Computed values

DFT (PBE) run on hexagonal close-packed Y, (11-20) facet, slab thickness = 5.4 Å finished: density of states within about 0.2 eV of the Fermi level = 2.040 states/eV per atom
DFT (PBE) run on InGaBi2 in R-3m, (11-20) surface, 8.5 Å film (remark: doubtful) finished: density of states within about 0.2 eV of the Fermi level = 0.539 states/eV per atom
DFT (PBE) run on TiTaNbC3 in I4mm, (110) facet, slab thickness = 8.8 Å finished: density of states within about 0.2 eV of the Fermi level = 0.247 states/eV per atom
r²SCAN+rVV10 run on L10 PdNi in P4/mmm finished: density of states within about 0.2 eV of the Fermi level = 1.256 states/eV per atom, mean Fermi velocity = 3.310 10⁵ m/s, spin polarisation near the Fermi level = -77.61 %, largest spin moment on one atom = 0.949 μB
DFT (PBE) run on CoIrSi4 in P4/mmm finished: density of states within about 0.2 eV of the Fermi level = 0.356 states/eV per atom
r2SCAN meta-GGA run on AuPdSn2, thin film exposing the (11-20) face, ~8 Å thick, outermost Sn replaced by Pb finished: density of states within about 0.2 eV of the Fermi level = 0.571 states/eV per atom
PBE+D3(BJ) run on SiTe2 in P-3m1, two-dimensional structure, N = 5 layers finished: density of states within about 0.2 eV of the Fermi level = 0.472 states/eV per atom
DFT (PBEsol) run on In, thin film exposing the (001) face, ~12 Å thick, outermost In replaced by Fe (remark: doubtful) finished: density of states within about 0.2 eV of the Fermi level = 0.966 states/eV per atom
r2SCAN meta-GGA run on Ni3Cd2Sn2 in C2/m, (001) surface, 14.7 Å film finished: density of states within about 0.2 eV of the Fermi level = 0.646 states/eV per atom
PBE+D3(BJ) run on ZrBr in R-3m, two-dimensional structure, 1-layer slab (remark: doubtful) finished: density of states within about 0.2 eV of the Fermi level = 0.198 states/eV per atom
r2SCAN meta-GGA run on Ti2CN in Pmmn, (001) facet, slab thickness = 18.1 Å finished: density of states within about 0.2 eV of the Fermi level = 0.309 states/eV per atom
WC run on MgPtO2 in R-3m, (11-20) facet, slab thickness = 4.5 Å finished: density of states within about 0.2 eV of the Fermi level = 0.910 states/eV per atom
r2SCAN meta-GGA run on Ta2PdS6 in C2/m finished: density of states within about 0.2 eV of the Fermi level = 0.092 states/eV per atom
DFT (PBE) run on CoNiSi4 in R-3m finished: density of states within about 0.2 eV of the Fermi level = 0.189 states/eV per atom
revPBE run on CsMn2P2 in I4/mmm finished: density of states within about 0.2 eV of the Fermi level = 0.607 states/eV per atom, spin polarisation near the Fermi level = -66.11 %, largest spin moment on one atom = 1.841 μB [measured: ordered moment = 2.94 μB (for Mn, at 3.5 K, by neutron diffraction, on a powder)]
DFT (PBEsol) run on Cu2Sb-type MnAlGe in P4/nmm, (100) surface, 5.8 Å film finished: density of states within about 0.2 eV of the Fermi level = 0.785 states/eV per atom, spin polarisation near the Fermi level = -21.58 %, largest spin moment on one atom = 2.362 μB
rev-vdW-DF2 run on η-AuSn4 in Ccce (remark: doubtful) finished: density of states within about 0.2 eV of the Fermi level = 0.481 states/eV per atom
DFT (PBEsol) run on W, (001) film, about 8 Å thick, with Ag for the outermost W finished: density of states within about 0.2 eV of the Fermi level = 0.903 states/eV per atom
rev-vdW-DF2 run on α-Pt2Si, (101) facet, slab thickness = 13.1 Å finished: density of states within about 0.2 eV of the Fermi level = 0.285 states/eV per atom
DFT (PBEsol) run on GdYN2 in P4/mmm finished: density of states within about 0.2 eV of the Fermi level = 0.040 states/eV per atom, spin polarisation near the Fermi level = 62.48 %, largest spin moment on one atom = 6.786 μB
DFT (PBE) run on Mo, (111) facet, slab thickness = 7.3 Å finished: density of states within about 0.2 eV of the Fermi level = 0.978 states/eV per atom
DFT (PBEsol) run on TiSi in Cmmm, (010) facet, slab thickness = 8.3 Å finished: density of states within about 0.2 eV of the Fermi level = 0.845 states/eV per atom
DFT-LDA run on MgHf2N3I in P4/mmm, (110) facet, slab thickness = 11.2 Å finished: density of states within about 0.2 eV of the Fermi level = 0.308 states/eV per atom
rev-vdW-DF2 run on Co2Cu in P2/m, (001) surface, 18.2 Å film finished: density of states within about 0.2 eV of the Fermi level = 1.120 states/eV per atom, spin polarisation near the Fermi level = -70.88 %, largest spin moment on one atom = 1.683 μB